Calculated properties

[DFT (PBEsol)] CNbW (R3m): density = 12.29 g cm⁻³, mean distance to the closest neighbouring atom = 2.129 Å, a-axis lattice constant = 3.032 Å, lattice constant c = 14.71 Å, mean distance d_avg of the 3 nearest atoms from the Nb site = 2.167 Å
[DFT (PBE)] AlGaIn2O6 (R3), ε_[1-100] = -2.4%, uniaxial: a-axis lattice constant = 5.183 Å, lattice constant c = 13.88 Å, density = 6.409 g cm⁻³, mean distance to the closest neighbouring atom = 1.965 Å, shortest Al–neighbor distance in the first coordination shell = 1.888 Å, longest Al–X distance (X = first-shell neighbor) = 2.036 Å
[r2SCAN meta-GGA] AsNb3P2 (Cm), +2% biaxial strain parallel to (010): longest P–X distance (X = first-shell neighbor) = 2.598 Å, out-of-plane strain normal to (010) = -1.672 %
[DFT (PBEsol)] monoclinic hafnium oxide (P21/c): cell volume per atom = 11.5 A^3/atom [lab value: volume = 11.53 Å³/atom (diffraction)]